{"compound": "rhombohedral BaFe2P2O8", "space_group": "R-3", "method": "PBEsol", "largest on-site spin moment [μ_B]": 3.490, "experimental value": "ordered moment 5 μB (for Fe, powder neutron diffraction)"}
{"compound": "Sc2Rh4ZnGa", "space_group": "P4/mmm", "system": "neutral Sc-on-Ga antisite, 32-atom cell, from the pure elements", "method": "r2SCAN", "formation enthalpy [eV]": -0.06}
{"compound": "rhombohedral PdNiF2", "space_group": "R-3m", "method": "r2SCAN", "magnetization M [μB/atom]": 0.46}
{"compound": "trigonal Co2Si3", "space_group": "P-3m1", "system": "(0001) face, 9.3 Å thick film", "method": "SevenNet-l3i5 (machine-learned potential)", "specific surface energy [J/m²]": 1.16}
{"compound": "tetragonal NbZn", "space_group": "P4/nmm", "method": "r2SCAN+D3(BJ)+SOC", "computed band gap [eV]": 0.00}
{"compound": "rhombohedral CaIn2SnO6", "space_group": "R3", "system": "neutral indium vacancy (V(In)) (site 1 of 2), 30 atoms per supercell", "method": "HSE06", "remark": "doubtful: the cell, or its vacuum, may be too small for this result", "computed widest gap in the density of states around E_F [eV]": 1.485, "computed electronic gap between occupied and empty levels [eV]": 1.485, "largest on-site spin moment [μ_B]": 0.847}
{"compound": "Ag8Cu", "space_group": "R-3", "method": "MEAM (force field)", "K_0 [GPa]": 116}
{"compound": "CaLa13Zr2", "space_group": "P4/mmm", "system": "far pair", "method": "PBEsol", "remark": "doubtful", "defect pairing energy (negative when pairing is favourable) [eV]": 0.046}
{"compound": "tetragonal Nb4AlB", "space_group": "P4/mcc", "system": "(101) face, 5.8 Å thick film", "method": "r2SCAN+rVV10", "DOS near E_F (about ±0.2 eV) [states/eV per atom]": 0.848}
{"compound": "orthorhombic Mo2WPt6Ni3", "space_group": "Cmmm", "method": "rev-vdW-DF2", "DOS near E_F (about ±0.4 eV) [states/eV per atom]": 1.121}
{"compound": "cubic Ni4CuSe8", "space_group": "F-43m", "system": "(001) face, 14.8 Å thick film", "method": "r2SCAN", "DOS near E_F (about ±0.2 eV) [states/eV per atom]": 0.530}
{"compound": "monoclinic Al8As3Sb5", "space_group": "Pm", "system": "bismuth-for-antimony substitution (Bi(Sb)) (site 2 of 4), 1-in-20 replacement", "method": "optB86b-vdW", "remark": "doubtful: it includes the strain energy of another functional's geometry", "substitution energy E_sub [eV]": 0.50}
{"compound": "orthorhombic HfZrIn2N4", "space_group": "Imma", "method": "PET-MAD-S 1.6 (machine-learned potential)", "mean atomic volume [Å3/atom]": 12.4}
{"compound": "trigonal NiAuIn2", "space_group": "P-3m1", "system": "(11-20) face, 8.3 Å thick film", "method": "MS0", "work function [eV]": 4.28}
{"compound": "rhombohedral MgZr3Rh4", "space_group": "R-3m", "system": "(11-20) face, 4.6 Å thick film", "method": "r2SCAN", "specific surface energy [J/m²]": 1.57}
{"compound": "hexagonal scandium polonide (ScPo)", "space_group": "P63/mmc", "system": "(11-20) face, 8.0 Å thick film", "method": "r2SCAN+D3(BJ)", "specific surface energy [J/m²]": 0.61}
{"compound": "cotunnite-type manganese(II) fluoride", "method": "r2SCAN", "remark": "not the ground state", "magnetization M [μB/atom]": 1.67}
{"compound": "Hf3Ti2Se10", "space_group": "P-3m1", "system": "neutral Hf vacancy (site 1 of 2), 45-atom cell, from the pure elements", "method": "rVV10", "formation enthalpy [eV]": 6.50}
{"compound": "Sr2AgAuO4", "space_group": "C2/m", "system": "neutral O interstitial, 24-atom cell, from the pure elements", "method": "PBEsol", "formation enthalpy [eV]": 0.72}
{"compound": "KRhF6", "space_group": "R-3m", "system": "(11-20) surface, 7.5 Å film", "method": "r2SCAN", "largest on-site spin moment [μ_B]": 1.270}
{"compound": "A15 Cr3Ir", "system": "ruthenium-for-chromium substitution (Ru(Cr)), 1-in-24 replacement", "method": "r2SCAN", "substitution energy E_sub [eV]": -0.06}
{"compound": "orthorhombic Pd2NiTe2", "space_group": "Ibam", "system": "(110) face, 10.9 Å thick film", "method": "r2SCAN", "specific surface energy [J/m²]": 0.77}
{"compound": "orthorhombic NaTl3Br4", "space_group": "Cmmm", "system": "neutral thallium vacancy (V(Tl)) (site 2 of 2), 32 atoms per supercell", "method": "r2SCAN", "average outward movement of the atoms coordinating the defect site [Å]": 0.024, "maximum displacement of a host atom from its unrelaxed position [Å]": 0.193}
{"compound": "monoclinic lanthanum(III) tungstate (La2W3O12)", "space_group": "C2/c", "method": "HSE06", "computed widest gap in the density of states around E_F [eV]": 5.374, "computed electronic gap between occupied and empty levels [eV]": 5.374}
{"compound": "tetragonal NbNi14Zn", "space_group": "P4/mmm", "system": "neutral zinc-on-nickel antisite (Zn(Ni)) (site 3 of 5), 32 atoms per supercell", "method": "r2SCAN", "DOS near E_F (about ±0.4 eV) [states/eV per atom]": 0.921, "near-E_F spin polarization [%]": -63.73, "total spin magnetic moment of the cell [μ_B]": 12.11, "largest on-site spin moment [μ_B]": 0.929}
{"compound": "Mg2TaPd9", "space_group": "P4/mmm", "system": "neutral Pd vacancy (site 1 of 4), 24-atom cell, from the pure elements", "method": "MS-PBEl", "remark": "doubtful: it includes the strain energy of another functional's geometry", "formation enthalpy [eV]": 2.12}
{"compound": "tetragonal La2RhNi3Si4", "space_group": "P-4m2", "system": "neutral native lanthanum interstitial (La(i)), vs. pure elements, 30 atoms/cell", "method": "r2SCAN+rVV10", "formation enthalpy [eV]": 4.99}
{"compound": "tetragonal ZrZn2Sb", "space_group": "I-4m2", "system": "(100) face, 6.0 Å thick film", "method": "r2SCAN", "DOS near E_F (about ±0.2 eV) [states/eV per atom]": 0.447}
{"compound": "tetragonal CaMg4Au2", "space_group": "P42/mnm", "system": "(001) face, 8.9 Å thick film", "method": "r2SCAN", "DOS near E_F (about ±0.2 eV) [states/eV per atom]": 0.301}
{"compound": "orthorhombic Pd2Mn2PtNi2", "space_group": "Amm2", "method": "r2SCAN", "remark": "not the ground state", "mean atomic volume [Å3/atom]": 13.7}
{"compound": "SrYCuSe3", "space_group": "P21/m", "system": "(001) surface, 8.7 Å film", "method": "HSE06", "EA [eV]": 3.04}
{"compound": "triclinic FeSi4P4", "space_group": "P1", "method": "HSE06", "computed widest gap in the density of states around E_F [eV]": 1.874, "computed electronic gap between occupied and empty levels [eV]": 1.874, "experimental value": "band gap 1.18 eV (powder, diffuse reflectance)"}